Calculations on rhombohedral Cs2CdSe2O6 (space group R-3m, No. 166) with DFT-LDA yield a cell volume per atom of 17.5 Å³/atom. In experiments on it, the volume is 18.52 Å³/atom (298 K, diffraction).
Calculations on rock-salt LiI with PET-MAD-S 1.6 (machine-learned potential) yield an aggregate compressional wave velocity VP of 3.152 km/s, a transverse elastic wave velocity in the polycrystal of 1.907 km/s and a Debye temperature from elastic wave velocities of 209.6 K. Experimentally, it has a longitudinal speed of sound of 2.85 km/s (298 K), a transverse speed of sound of 1.609 km/s (NaCl structure, polycrystal, derived from elastic constants and density, VRH average) and a Debye temperature of 179.8 K (rock salt, single crystal, 295 K, from elastic constants, from Hill average velocities, ultrasonic pulse).
With r2SCAN+D3(BJ), we obtain for orthorhombic AlBN2 (space group Amm2, No. 38) a computed band-gap energy of 2.68 eV.
Calculations on GeSi3O8 (space group C2) with DFT (PBEsol) yield a cell volume per atom of 14.5 Å³/atom.
Calculations on Ti2Nb2CN3 (space group Pmmm) (+2% biaxial strain in the (100) plane, other dimensions held) with DFT-LDA (remark: doubtful: the k-mesh, or the interpolation on it, may be too coarse) yield an average DOS within approximately ±0.2 eV of the Fermi level of 0.412 states/eV per atom.
With DFT (PBEsol), we obtain for SrCaF4 (space group R-3m) (+1.5% biaxial strain in the (0001) plane) a strain energy of 2.447 meV atom⁻¹ and a direction-averaged in-plane stress σip (positive for tension) of 1.775 GPa.
With MACE-MPA-0 (machine-learned potential), we obtain for MnP-type ZrTe a cell volume per atom of 24.5 Å³/atom. As measured, it has a volume of 24.20 Å³/atom (293 K, diffraction).
Calculations on rhombohedral NiFe (space group R-3m, No. 166) with vdW-DF-C09 (remark: doubtful: it includes the strain energy of another functional's geometry) yield a total-energy difference E − E_C2/m of 31.39 meV atom⁻¹.